PbTiS₃ (R3m, #160) by DFT-LDA => average volume per atom 20 Å³ per atom
wurtzite GaN (P63mc) by PW91 => average volume per atom 12 Å³ per atom [expt.: volume 11.52 Å³/atom (diffraction)]
orthorhombic tridymite (SiO2) (C2221), -2% biaxial strain in the (001) plane by PET-OMAD-S (machine-learned potential) => average volume per atom 15 Å³ per atom [expt.: unstrained SiO2 (C2221): volume 15.08 Å³/atom (diffraction)]
Li₂PNbS₆ (R3, #146), ε_[11̄00] = -1%, uniaxial by PET-MAD-S 1.6+D3(BJ) (machine-learned potential) => average volume per atom 21 Å³ per atom
Hg₂Cd₄Se₃Te₃ (P3m1, #156) by Stillinger-Weber (force field) => average volume per atom 31 Å³ per atom
AlBN2 (P3m1) by PBE+D3(BJ) => average volume per atom 9 Å³ per atom
Sn4GeS3Te2 (R3m), -0.5% biaxial strain in the (0001) plane by PET-OMAD-S (machine-learned potential) => average volume per atom 25 Å³ per atom
ReSTe (R3m) by r2SCAN+D3(BJ) => average volume per atom 21 Å³ per atom [expt.: ReSTe (F-43m): volume 21.11 Å³/atom (296 K, diffraction)]
cubic double perovskite strontium nickel tungstate by GGA-PBEsol => average volume per atom 12 Å³ per atom [expt.: Sr2NiWO6 (I4/m): volume 12.22 Å³/atom (diffraction)]
Cs2Se (P63/mmc) by GGA-PBE => average volume per atom 44 Å³ per atom
SrCaTa₂O₆ (Imm2, #44), biaxially strained by -3.6% in the (001) plane by r²SCAN => average volume per atom 12 Å³ per atom
InAlN₂ (P3m1, #156) by GGA-PBEsol => average volume per atom 13 Å³ per atom
MnFeNi2 (Pmmm), -2.4% biaxial strain in the (001) plane by SevenNet-l3i5 (machine-learned potential) => average volume per atom 11 Å³ per atom
CdHgSe₂ (P3m1, #156), biaxially strained by -3% in the (112̄0) plane by PET-MAD-S 1.6 (machine-learned potential) => average volume per atom 29 Å³ per atom
L12 VRh₃ by r²SCAN => average volume per atom 13 Å³ per atom [expt.: volume 13.66 Å³/atom (diffraction)]
SnSi₄C₅ (I4̄m2, #119), biaxially strained by -1.5% in the (001) plane by GGA-PBE => average volume per atom 11 Å³ per atom